Calculated properties

Within r²SCAN, TiSi2O6 (C2) (ε_biax = +0.5% in the (100) plane) is found to have a hole conductivity effective mass (directional harmonic mean) of 2.665 m_e.
Within PET-MAD-S 1.6+D3(BJ) (machine-learned potential), CaNb2O6 (Pbcn) (ε_biax = -0.75% in the (001) plane) is found to have an E_strained − E_unstrained of 0.766 meV per atom and an average in-plane normal stress (+ tensile, − compressive) of -1.363 GPa.
Ruddlesden–Popper Sr3Ru2O7 (I4/mmm) was studied in r²SCAN (remark: doubtful: it includes the strain energy of another functional's geometry), where its E_f equals -2.3 eV per atom.
W3MoN4 (P3m1) was studied in PET-OMat-S (machine-learned potential), where its polycrystalline shear modulus in the Voigt-Reuss-Hill approximation equals 77.95 GPa, its isotropic Young's modulus in the Voigt–Reuss–Hill (VRH) scheme equals 214.5 GPa, its single-crystal elastic constant C11 equals 367.4 GPa, its single-crystal elastic constant C12 equals 231.1 GPa, its single-crystal elastic constant C13 equals 196.9 GPa and its single-crystal elastic constant C33 equals 677.1 GPa.
Within GGA-PBEsol, RbAgCl2 (P-3m1) is found to have an E_f of -1.1 eV per atom.
Within r2SCAN+D3(BJ), HfMoS4 (Cm) is found to have a V/N of 20 Å3/atom.
Within GGA-PBEsol, CoB (Pnma) ([100] axis strained uniaxially by -1.2%) (remark: doubtful) is found to have a D(E) averaged from about 0.2 eV below to about 0.2 eV above E_F of 0.149 states/eV per atom.
B2 AlPd (Pm-3m) ([110] axis strained uniaxially by +1.6%) was studied in GGA-PBE, where its D(E) averaged from about 0.2 eV below to about 0.2 eV above E_F equals 0.328 states/eV per atom, its E_strained − E_unstrained equals 1.554 meV per atom and its σ_uniaxial (tensile > 0) equals 2.231 GPa.
CuPtS2 (P-3m1) was studied in GGA-PBEsol, where its D(E) averaged from about 0.2 eV below to about 0.2 eV above E_F equals 0.488 states/eV per atom and its mean carrier speed at the Fermi energy equals 5.324 10⁵ m/s.
AuIn2Sn2 (Aea2) (ε_biax = +1.5% in the (001) plane) was studied in GGA-PBEsol, where its ε_zz (z normal to the (001) plane) equals -1.988 %.
Within LDA, a sheet of Nb2Se3Te (remark: doubtful: it includes the strain energy of another functional's geometry) is found to have an E_f of -0.7 eV per atom.
Ge2SSe (P4/mmm) was studied in rev-vdW-DF2, where its V/N equals 21 Å3/atom.
La2LuTaO7 (Cmmm) was studied in SCAN, where its computed band gap equals 3.4 eV.
Within GGA-PBEsol, CdSnSb2 (P3m1) is found to have a cell parameter a of 4.598 Å, a c-axis lattice parameter of 7.469 Å, a ρ of 5.764 g/cc, a ⟨d_NN⟩ of 2.780 Å, a d_min(Cd–first shell) of 2.723 Å and a longest Cd bond length in the first coordination shell of 2.887 Å.
Within GGA-PBEsol, FeCoNi (P3m1) (sheared by +1.2% between the [0001] and [1-100] axes) is found to have a magnetization M of 1.6 μ_B/atom. When unstrained Fe0.3333Co0.3333Ni0.3333 (alloy, Fm-3m) is measured, the saturation moment per atom is 1.7 μB (5 K, SQUID magnetometry).
Within SevenNet-l3i5 (machine-learned potential), In2GaAlP4 (P-4m2) (remark: without LO-TO splitting) is found to have a highest phonon wavenumber at q = 0 (without LO–TO splitting) of 402 1/cm.
An ultrathin sheet of MgCuClBr3 was studied in BLYP, where its magnetization M equals 0.1 μ_B/atom.
Within PET-MAD-S 1.6 (machine-learned potential), YGaN2 (P4/mmm) (remark: without LO-TO splitting) is found to have a highest phonon wavenumber at q = 0 (without LO–TO splitting) of 559 1/cm.
Within GFN1-xTB (tight binding), 2H-WSe2 (P6_3/mmc) is found to have a V/N of 19 Å3/atom. When it is measured, the volume is 20.26 Å³/atom (diffraction).
Within GGA-PBEsol, Mn2SeSO8 (Amm2) (no spin) is found to have a V/N of 11 Å3/atom.
body-centered tetragonal ZnO ([100] axis strained uniaxially by -2.25%) was studied in HSE06@PBE, where its computed smallest valence-to-conduction band gap at the same k-point equals 2.615 eV. As measured, unstrained ZnO (wurtzite, P63mc) has a band gap of 3.4 eV (300 K).
Pb2MgS2Se (P3m1) was studied in PET-MAD-S 1.6 (machine-learned potential) (remark: without LO-TO splitting), where its highest phonon wavenumber at q = 0 (without LO–TO splitting) equals 280 1/cm.
CuInSe2 (P-4m2) was studied in PET-OMat-S (machine-learned potential), where its lowest zone-centre optic mode frequency (negative when imaginary) equals 50.23 1/cm.
GeHf2O6 (C2) was studied in GGA-PBE, where its E_f equals -2.7 eV per atom.